## rhombohedral InAuTe2 (R3m)
PET-OMat-S (machine-learned potential) results
volume per atom: 34.9 Å^3/atom

## pyrite-type gold diantimonide
PET-OMAD-S (machine-learned potential) results
volume per atom: 24.8 Å^3/atom
measured: volume 24.60 Å³/atom (diffraction)

## tetragonal MnSn2 (manganese distannide) (I4/mcm), biaxial ε_∥ = -1.5%, (100) plane
GGA-PBEsol results
volume per atom: 18.3 Å^3/atom
measured: unstrained MnSn2 (I4/mcm): volume 19.94 Å³/atom (157 K, diffraction)

## orthorhombic TlGaSe2 (thallium gallium selenide) (I222), +2% uniaxial strain parallel to [010]
GGA-PBE results
volume per atom: 27.8 Å^3/atom
measured: unstrained TlGaSe2 (I4/mcm): volume 26.01 Å³/atom (diffraction)

## orthorhombic W2GeSi3 (Amm2)
LAK results
volume per atom: 13.9 Å^3/atom

## orthorhombic CrVO4 (chromium(III) vanadate) (Cmmm)
DFT-LDA results
volume per atom: 9.2 Å^3/atom
measured: CrVO4 (Cmcm): volume 11.38 Å³/atom (diffraction)

## trigonal Al3InN4 (P3m1), at 5 GPa
PET-OMat-S (machine-learned potential) results
volume per atom: 11.6 Å^3/atom

## monoclinic MgGeSn2N4 (C2)
PBE+D3 results
volume per atom: 15.2 Å^3/atom

## monoclinic TiO2 (titanium(IV) oxide) (C2)
CHGNet 0.3.0 (machine-learned potential) results
volume per atom: 25.4 Å^3/atom
measured: TiO2 (P42/mnm): volume 10.39 Å³/atom (diffraction)

## rhombohedral NbKSe3 (R3m)
DFT-LDA results
volume per atom: 25.5 Å^3/atom

## tetragonal PbGeO2 (P4/nmm)
rVV10 results
volume per atom: 18.1 Å^3/atom

## rhombohedral Al4NiCoRu2 (R-3m)
SevenNet-0 (machine-learned potential) results
volume per atom: 12.7 Å^3/atom